First-principles data

AuCuSnIn (P3m1) / PBE (remark: without LO-TO splitting) / maximum zone-center phonon frequency (no LO-TO splitting): 192 cm-1
orthorhombic SbNbO4 (Cmmm) / PBEsol / mass per unit volume: 5.825 g/cm³ / avg. NN distance rNN: 2.026 Å / lattice parameter along the a axis: 7.013 Å / lattice constant b: 7.125 Å / lattice constant c: 3.180 Å / mean distance d_avg of the 6 nearest atoms from the Sb site: 2.243 Å [measured: SbNbO4 (stibiocolumbite, Pna21): density 5.68 g/cm³ (calculated from unit cell, X-ray)]
PbHfTa2Se8 (Cm) / PBEsol (remark: doubtful) / lattice parameter along the a axis: 18.87 Å
stannite Cu2CdSnSe4 (I-42m) / PET-OMat-S+D3(BJ) (machine-learned potential) / lowest ω_opt(Γ) (< 0 if imaginary): 37.35 cm-1
tetragonal SnCsClI2 (P4/mmm), at 4 GPa / PBEsol / mean atomic volume: 36.3 Å³/atom
orthorhombic Ag2HOI (Pnma) / PBEsol / harmonic average of the effective mass of holes over crystal directions: 1.452 m0
RbK5Cl6 (C2/m), +2.25% biaxial strain in the (100) plane / r²SCAN / calculated E_gap: 5.62 eV
cubic KO4Cl (F-43m) / PET-OMat-S+D3(BJ) (machine-learned potential) / mean atomic volume: 17.6 Å³/atom [measured: volume 17.37 Å³/atom (diffraction)]
orthorhombic NiPt3Si4 (Pmc21), (001) biaxial strain, ε = +0.75% / SevenNet-l3i5 (machine-learned potential) / mean atomic volume: 14.7 Å³/atom
β-tridymite SiO2 (P63/mmc), +1% biaxial strain in the (0001) plane / PBEsol (remark: doubtful) / harmonic average of the effective mass of holes over crystal directions: 1.488 m0
orthorhombic Al4InAs4Sb (Imm2) / MACE-MPA-0 (machine-learned potential) / Debye temperature from elastic wave velocities: 293.5 K
tetragonal NiFe2Ru (P4/mmm) / PBEsol / net spin moment: 1.28 μB/atom
Ba3ZrOsO7 (I4mm) / PBEsol / E_f: -2.61 eV per atom
rhombohedral Ti5C2N3 (R-3m) / PET-MAD-S 1.6 (machine-learned potential) / bulk elastic modulus: 259 GPa
HgZn4Se4Te (Imm2), -2.4% biaxial strain in the (001) plane / Stillinger-Weber (force field) / strain energy: 9.430 meV per atom / average in-plane normal stress (+ tensile, − compressive): -2.528 GPa
tetragonal PbCs2GeBr6 (P4/mmm) / PET-OMat-S (machine-learned potential) / mean atomic volume: 39.6 Å³/atom
rhombohedral SbAlNP (R3m) / PET-OMAD-S (machine-learned potential) / E_f: -0.24 eV per atom
Rh3Si2 (P-3m1) / MACE-MPA-0 (machine-learned potential) (remark: without LO-TO splitting) / maximum zone-center phonon frequency (no LO-TO splitting): 339 cm-1
face-centered cubic Ti / EAM (force field) / mean atomic volume: 17.9 Å³/atom [measured: Ti (P63/mmc): volume 17.66 Å³/atom (diffraction)]
tetragonal Ru3Mn (P4/mmm) / PBE / mass per unit volume: 11.06 g/cm³ / avg. NN distance rNN: 2.646 Å / lattice parameter along the a axis: 2.685 Å / lattice constant c: 7.458 Å / mean distance d_avg of the 12 nearest atoms from the Ru site: 2.675 Å
orthorhombic Cu2SnCdO4 (Imm2) / MACE-MPA-0 (machine-learned potential) (remark: not the ground state) / mean atomic volume: 16.7 Å³/atom
tetragonal Zr2SnBaO6 (P4/mmm), in the BaSnTi2O6 lattice / PBEsol / avg. NN distance rNN: 2.127 Å / mean distance d_avg of the 6 nearest atoms from the Zr site: 1.970 Å
tetragonal Ni3Ru3MoTi (P4mm) / BLYP (remark: doubtful: it includes the strain energy of another functional's geometry) / E_f: -0.17 eV per atom
orthorhombic Ni2PtFe (Cmmm) / LAK / net spin moment: 1.28 μB/atom
Pb2Ti2N3F3 (Pmmm) / r²SCAN (remark: doubtful: the gap is so narrow that the bands may be inverted) / average electron effective mass: 0.24 m0
tetragonal MoLi5NAs2 (P4/mmm) / PBEsol / mean atomic volume: 13.2 Å³/atom
monoclinic ZnCd3Se4 (Pm), at 2 GPa / PBEsol / lattice parameter along the a axis: 6.845 Å / lattice constant b: 4.159 Å / lattice constant c: 7.248 Å / mass per unit volume: 5.782 g/cm³ / avg. NN distance rNN: 2.513 Å / shortest Zn–neighbor distance in the first coordination shell: 2.424 Å
tetragonal Al2NiRh (P4/mmm) / PBEsol / D(E) averaged from about 0.2 eV below to about 0.2 eV above EF: 0.418 states/eV per atom / average vF: 4.801 10⁵ m/s
orthorhombic Na3InSe2 (Pmmm) / r²SCAN / E_f: -0.74 eV per atom
orthorhombic GaAlCu2O4 (Imm2), (001) biaxial strain, ε = -1% / PET-OMat-S (machine-learned potential) / strain energy: 2.687 meV per atom / average in-plane normal stress (+ tensile, − compressive): -4.108 GPa
hexagonal InAg2 (P63/mmc) / PW91 / D(E) averaged from about 0.2 eV below to about 0.2 eV above EF: 0.260 states/eV per atom
tetragonal InPS4 (I-4) / AM05 / E_f: -0.35 eV per atom